Compound; Symmetry; System; Method; Remark; Result; measured
CaSmAlO₄; I4mm; -; HSE06; 4f levels left out; calculated energy band gap 4.86 eV; -
Nb₂MoAu₂; I4/mmm; -; phonons alone in PBEsol, at 300 K; -; electron λ_mfp(300 K) 6.8 nm; -
LuIn₃; Pm3̄m; -; isotropic Eliashberg theory in PBEsol; -; superconducting critical temperature T_c from the isotropic Eliashberg equations 0.4 K; superconducting temperature = 0.24 K
KMo₃O₉; C2/m; -; r2SCAN+U; -; "maximum local moment m_max 0.27 μ_B; saturation magnetisation μ_0M_s 0.00 T; min(E_non-FM) − E_FM -51 meV per magnetic atom"; -
CsKCdSiS₄; I4̄; -; r2SCAN; -; "density 3.26 g cm⁻³; energy relative to competing phases 32 meV/atom"; -
Na₄ZnPCl₃; P4/nmm; -; r2SCAN+rVV10 with independent particles and HSE06's gap; -; "independent-particle electronic dielectric constant 4.01; spread in the absorption edge across light polarizations 1.27 eV; maximum theoretical power conversion efficiency (PCE) of a solar absorber layer 500 nm thick 11.7 %; linear absorption coefficient at a wavelength of 589 nm 0.00 per μm"; -
Cs₂BaH₄; P4₂/ncm; -; r2SCAN+rVV10; -; magnetization M 0.00 μB/atom; -
LiTiNbN3; Imm2; -; r2SCAN; -; volume 9.7 Å³ per atom; -
HgIn₂S₄; Fd3̄m; temperature: 300; r2SCAN; -; "four-phonon (4ph) share of scattering among the phonons responsible for heat transport at 300 K from the Peierls–Boltzmann equation in r2SCAN 14 %; MFP below which phonons contribute 50% of κ_lat at 300 K (r²SCAN, BTE) 10.5 nm"; -
LiCaBi; Pnma; -; r2SCAN; -; volume 26.0 Å³ per atom; -
Tl₃TaO₄; P6₃/m; -; r2SCAN; -; r2SCAN high-frequency relative permittivity 4.39; -
CuS; R3̄m; -; r2SCAN+rVV10; -; ΔH_f -0.27 eV per atom; CuS (P63/mmc): formation enthalpy = -0.275 eV/atom (298 K)
Cs₃BaSbTe; P6̄m2; -; r2SCAN+rVV10; -; ΔH_f -1.10 eV per atom; -
alpha-SnO; -; -; vdW-DF-cx; -; ΔH_f -1.36 eV per atom; formation enthalpy = -280.7 kJ/mol (298 K)
KSnAs; P6₃mc; -; r2SCAN+rVV10; -; magnetization M 0.00 μB/atom; -
ordered W₀.₅Mo₀.₅Te₂; P6̄m2; -; HSE06+D3; -; calculated energy band gap 1.20 eV; -